* trigonal Cu2 Gd1 Lu1 Si2 in P-3m1, trigonal, superlattice, 1/1 stacking: DFT-PBEsol volume 17.6 Å³ per atom
* tetragonal Al2 Co3 Ga2 Mn1 in P4mm, tetragonal, superlattice, 2/2 stacking: DFT-PBEsol volume 11.7 Å³ per atom
* tetragonal Mo1 Rh2 Ta1 in P4/mmm, tetragonal, superlattice, 3/3 stacking: SevenNet-l3i5 (machine-learned potential) volume 15.5 Å³ per atom
* trigonal Bi2 Eu2 Sr1 in P-3m1, trigonal: PET-OMat-S (machine-learned potential) volume 39.4 Å³ per atom
* La4MgAgPb2 in P4/mmm, 3 + 3 superlattice: DFT-PBEsol volume 29.4 Å³ per atom
* cubic Cd3 Tm1 in Pm-3m, cubic: DFT-r2SCAN volume 24.0 Å³ per atom [experimental value: Cd3 Tm1 (Cmcm): volume 22.60 Å³/atom (diffraction)]
* alpha-calcium fluoride: AFQMC volume 13.5 Å³ per atom [experimental value: volume 13.59 Å³/atom (diffraction)]
* orthorhombic B1 C1 Co1 Sc1 in Pmm2, orthorhombic, superlattice, 2/2 stacking: DFT-HSE06 volume 10.9 Å³ per atom
* Ca4Pt4AlCd in Pmmn, 2 + 2 superlattice: PET-OMAD-S (machine-learned potential) volume 21.3 Å³ per atom
* orthorhombic Pt3 Rb2 Se4 in Fmmm, orthorhombic: PET-OMat-S (machine-learned potential) volume 29.3 Å³ per atom
* tetragonal N1 Nb2 Zr1 in P4/nmm, tetragonal: DFT-r2SCAN volume 15.4 Å³ per atom
* monoclinic Al2 As1 Ga2 N2 P1 in Cm, monoclinic, superlattice, 2/2 stacking: DFT-PBEsol volume 15.5 Å³ per atom
* tetragonal Au1 In4 Rh1 in P4/mmm, tetragonal: r2SCAN+SOC volume 22.2 Å³ per atom
* monoclinic Ba2 Br1 C1 I1 N1 P1 in Cm, monoclinic, superlattice, 1/1 stacking: DFT-r2SCAN volume 33.3 Å³ per atom
* tetragonal Cr1 Ni3 in P4/mmm, tetragonal: PET-OMat-S (machine-learned potential) volume 10.8 Å³ per atom
* YLuGe2 in Pmma, 1 + 1 superlattice: DFT-PBEsol volume 21.2 Å³ per atom